First-principles data

Formula & Symmetry & Case & Method & Remark & Result & observed \\
\hline
BiHfZn & I4/mmm & at the lattice parameters of TiZnBi & r²SCAN & - & minimum optical phonon frequency ω$_{min}$ at the Γ point (imaginary modes negative) 69.17 cm-1 & - \\
Cr4Ru & I4/m & +2% biaxial strain in the (001) plane, other dimensions held & GGA-PBEsol & without LO-TO splitting & maximum zone-center phonon frequency (no LO-TO splitting) 282 cm-1 & - \\
CaMn$_2$P$_2$ & I4/mmm & - & GGA-PBEsol & - & density of states within about 0.4 eV of the Fermi energy 0.767 states/eV per atom; spin polarization P close to the Fermi level -28.94 %; largest atomic spin magnetic moment 0.995 μB & CaMn2P2 (P-3m1): ordered moment 4.2 μB (single crystal, for Mn, 6 K, single-crystal neutron diffraction) \\
CsK4CuO2Se & P4/mmm & +1.5% uniaxial strain along [001], other dimensions held & r²SCAN & - & minimum optical phonon frequency ω$_{min}$ at the Γ point (imaginary modes negative) 50.86 cm-1; orientationally averaged electronic relative permittivity ε$_r$,∞ 3.183; mean long-wavelength refractive index 1.784 & - \\
N$_4$NbRu$_3$ & Pm$\bar{3}$m & - & DFT-LDA & doubtful & largest atomic spin magnetic moment 0.000 μB & - \\
IrLaSi$_3$ & I4mm & - & PET-OMat-S (machine-learned potential) & - & minimum optical phonon frequency ω$_{min}$ at the Γ point (imaginary modes negative) 111.5 cm-1 & - \\
As$_3$In$_5$NSb & R3m & pressure: 2 GPa & SevenNet-0 (machine-learned potential) & - & atomic volume 26.7 Å³/atom & - \\
Hg$_3$SSe$_2$ & P3m1 & pressure: 4 GPa & Stillinger-Weber (force field) & - & minimum optical phonon frequency ω$_{min}$ at the Γ point (imaginary modes negative) 22.92 cm-1 & - \\
Heusler Fe$_2$SnTi & - & shear strain of +1.8% between the [001] and [110] directions & PBEsol+SOC & - & density of states within about 0.2 eV of the Fermi energy 0.268 states/eV per atom; avg. Fermi velocity v$_F$ 1.520 10⁵ m/s & - \\
CuW & P6$_3$/mmc & at the lattice parameters of NbCu & GGA-PBEsol & - & density of states within about 0.2 eV of the Fermi energy 1.365 states/eV per atom; avg. Fermi velocity v$_F$ 2.487 10⁵ m/s; orientationally averaged unscreened plasma frequency 4.404 eV; intraband plasma energy for polarisation parallel to the basal plane 4.116 eV; intraband plasma energy for polarisation parallel to the c axis 4.929 eV; orientation-averaged ρλ product 7.488 10⁻¹⁶ Ω m² & - \\
ClF$_2$K & R$\bar{3}$m & - & r²SCAN & - & CBM effective mass 1.35 m_e & - \\
NbO$_2$ & Pa$\bar{3}$ & - & GGA-PBEsol & - & density of states within about 0.4 eV of the Fermi energy 0.809 states/eV per atom; highest Γ-point phonon frequency of the simulation cell 550.3 cm-1 & - \\
BaBSe3 & P1 & - & r2SCAN0 & - & computed band gap 2.94 eV & - \\
CuLaOSe & P4/nmm & at the lattice parameters of LaCuOTe & HSE & - & computed band gap 2.08 eV & unstrained CuLaOSe (P4/nmm): band gap 2.8 eV (powder, diffuse reflectance absorption edge) \\
FrLaS$_2$ & P6$_3$/mmc & - & r²SCAN & - & formation energy -2.15 eV per atom & - \\
Cs2TlVSe4 & I-42m & at 0.5 GPa & evGW0@PBEsol & - & computed band gap 3.45 eV & - \\
CdMg$_3$SSe$_2$Te & Cm & - & r²SCAN & - & formation energy -1.22 eV per atom & - \\
Ti2NbMg & P4/mmm & on the lattice of Ti2NbIn & r²SCAN & - & computed band gap 0.00 eV & - \\
Ba$_4$O$_3$ & P$\bar{4}$3m & +3.6% isotropic strain within the (111) plane & mBEEF & - & total energy per atom referenced to zero strain 11.75 meV/atom; average in-plane stress (tensile positive) 1.707 GPa & - \\
GaSSeTl & P6$_3$mc & +1.2% isotropic strain within the (0001) plane & rVV10 & - & total energy per atom referenced to zero strain 1.723 meV/atom; average in-plane stress (tensile positive) 0.832 GPa & - \\
AgIn$_4$Ni & P4/mmm & - & r²SCAN & - & cell length a 4.419 Å; lattice parameter c 6.642 Å; D$_{calc}$ 8.013 g/cm³; mean NN distance 2.706 Å; shortest Ni–neighbor distance in the first coordination shell 2.676 Å; longest Ni–neighbour distance in the first coordination sphere 2.676 Å & - \\
Sc4Al3N7 & R-3m & - & PET-OMat-S (machine-learned potential) & - & bulk modulus K 217 GPa & - \\
MgZnS2 & P3m1 & +1% uniaxial strain along [1-100] & GGA-PBEsol & without LO-TO splitting & maximum zone-center phonon frequency (no LO-TO splitting) 363 cm-1 & - \\
TiMo5AlAg & Pmm2, orthorhombic & - & HSE03 & - & computed band gap 0.00 eV & - \\